With PBE, we obtain for Ag (C2/m) (+2.4% biaxial strain in the (001) plane) a cell volume per atom of 18.0 Å³ per atom. As measured, unstrained Ag (Fm-3m) has a volume of 17.06 Å³/atom (diffraction).
With WC, we obtain for Mo6GaAs (Pm-3) (on the lattice of Mo6GaSb) a density of states within about 0.2 eV of the Fermi energy of 0.511 states/eV per atom.
With PET-OMAD-S+D3(BJ) (machine-learned potential), we obtain for 2H-CuInO2 (+3.6% biaxial strain in the (0001) plane) an E_strain of 20.13 meV per atom and an average in-plane stress (tensile positive) of 6.321 GPa.
Calculations on CsKAgAuCl6 (F-43m) with PBE yield a density of states within about 0.2 eV of the Fermi energy of 0.248 states/eV per atom.
Calculations on β-LiAl (+3% uniaxial strain along [001]) with PBE+D3(BJ) yield a density of states within about 0.2 eV of the Fermi energy of 0.166 states/eV per atom, an average Fermi velocity of 5.784 10⁵ m/s, an E_strain of 1.788 meV per atom and a uniaxial stress (tension positive) of 1.391 GPa.
Calculations on zinc-blende HfC with PET-OMat-S (machine-learned potential) yield a cell volume per atom of 16.0 Å³ per atom.
Calculations on MnFeCo2Pt2Ni2 (P4/mmm) with MACE-MPA-0 (machine-learned potential) yield a cell volume per atom of 12.8 Å³ per atom.
With r2SCAN, we obtain for Na4Cr3Fe3O12 (F222) a net magnetic moment μ of 1.00 μB per atom.
Calculations on KCdSb (P4/nmm) (-2% biaxial strain in the (001) plane) with r2SCAN yield an E_strain of 5.130 meV per atom and an average in-plane stress (tensile positive) of -1.229 GPa.
Calculations on a 2D slab of FeCuO4 with LDA yield a calculated VBM–CBM gap of 0.00 eV.
Calculations on MnFePt6 (P4/mmm) (+1% uniaxial strain along [110]) with PET-OMat-S (machine-learned potential) yield an E_strain of 0.923 meV per atom and a uniaxial stress (tension positive) of 1.934 GPa.
With PBEsol, we obtain for TaMo (Cmmm) a density of states within about 0.2 eV of the Fermi energy of 0.723 states/eV per atom and an average Fermi velocity of 6.488 10⁵ m/s.
Calculations on a 2D slab of ScSbSe3 with LDA yield a calculated VBM–CBM gap of 1.17 eV.
With LDA, we obtain for ordered Hf0.2Zr0.8N (Immm) a density of states within about 0.2 eV of the Fermi energy of 0.302 states/eV per atom.
Calculations on InCuS (Pma2) with LDA (remark: doubtful: it includes the strain energy of another functional's geometry) yield a formation energy per atom of -0.06 eV/atom.
Calculations on Zn2SnSiO6 (R3) with PBEsol yield a theoretical density of 6.105 g/cm^3, a mean nearest-neighbor separation of 1.878 Å, a length of lattice vector a of 5.073 Å, a c-axis length of 13.68 Å and a Sn-site bond length averaged over the 6 nearest neighbours of 2.062 Å.
With rev-vdW-DF2, we obtain for CoNi4Si10 (R-3m) (-1.5% uniaxial strain along [0001]) a density of states within about 0.4 eV of the Fermi energy of 0.240 states/eV per atom.
Calculations on AlTaC2 (P6_3mc) with PET-OMat-S (machine-learned potential) (remark: without LO-TO splitting) yield a maximum zone-center phonon frequency (no LO-TO splitting) of 803 cm^-1.
With r2SCAN, we obtain for W4S3Se5 (P3m1) (P3m1 order with 15% unlike pairs) (remark: doubtful: it includes the strain energy of another functional's geometry) a formation energy per atom of -0.69 eV/atom.
Calculations on ordered In0.875Al0.125P (P-42m) with r2SCAN yield an electron band mass of 0.10 mₑ.
With PBEsol, we obtain for L21 MnNi2Sn (+2% uniaxial strain along [110], other dimensions held) a density of states within about 0.2 eV of the Fermi energy of 0.656 states/eV per atom, an average Fermi velocity of 4.416 10⁵ m/s, a spin polarisation of the electronic states near the Fermi level of -27.30 %, a max. atomic spin moment m_s of 3.509 μ_B, an E_strain of 3.771 meV per atom and a uniaxial stress (tension positive) of 4.695 GPa.
With PET-OMat-S (machine-learned potential), we obtain for TiWAl2Co2 (Pm) a bulk modulus B of 167 GPa.
With PBE, we obtain for a sheet of SnMoSe4 a work function φ of 5.31 eV.
With PBE, we obtain for wurtzite SiGe (P63mc) (-2.4% uniaxial strain along [0001]) an E_strain of 7.105 meV per atom and a uniaxial stress (tension positive) of -4.332 GPa.
Calculations on ZnGeN2 (P-6m2) with PBE yield a theoretical density of 5.990 g/cm^3, a mean nearest-neighbor separation of 1.997 Å, a length of lattice vector a of 3.458 Å, a c-axis length of 4.444 Å and a Ge-site bond length averaged over the 5 nearest neighbours of 2.087 Å.
With vdW-DF-cx+U, we obtain for VO2 (Fm-3m) a θ_D^el of 742.9 K. As measured, VO2 (P21/c) has a Debye temperature of 700 K (calorimetric, from heat capacity at 50-100 K, vacuum adiabatic calorimetry).
With LDA, we obtain for a 2D slab of BiGaTe3 (on the lattice of BiSbTe3) a calculated E_g (direct) of 0.147 eV.
With PBEsol, we obtain for CsTe2O6 (R-3m) (+2% biaxial strain in the (11-20) plane) a length of lattice vector a of 7.435 Å, a c-axis length of 18.69 Å, a theoretical density of 5.475 g/cm^3, a mean nearest-neighbor separation of 2.101 Å, a shortest O nearest-neighbour distance of 1.935 Å and a longest center-to-vertex distance in the O coordination polyhedron of 2.123 Å. Measurements on unstrained CsTe2O6 (R-3m) find a = 7.269, c = 18.303 Å (110 K, diffraction).
Calculations on VMoS4 (P-6m2) (on the lattice of TaMoS4) with PBE+D3(BJ) yield a density of states within about 0.2 eV of the Fermi energy of 0.262 states/eV per atom, a spin polarisation of the electronic states near the Fermi level of -52.15 % and a max. atomic spin moment m_s of 0.771 μ_B.
With GFN1-xTB (tight binding), we obtain for wurtzite CuI (+3% uniaxial strain along [0001], other dimensions held) an E_strain of 7.313 meV per atom and a uniaxial stress (tension positive) of 2.585 GPa.
Calculations on Ti3NbCo12 (Cmmm) (-2.25% biaxial strain in the (010) plane, other dimensions held) with LDA yield a density of states within about 0.4 eV of the Fermi energy of 1.213 states/eV per atom.
With r2SCAN+D3(BJ), we obtain for TaMo3S5Se3 (P3m1) (+3% biaxial strain in the (0001) plane) (remark: doubtful) a max. atomic spin moment m_s of 0.459 μ_B.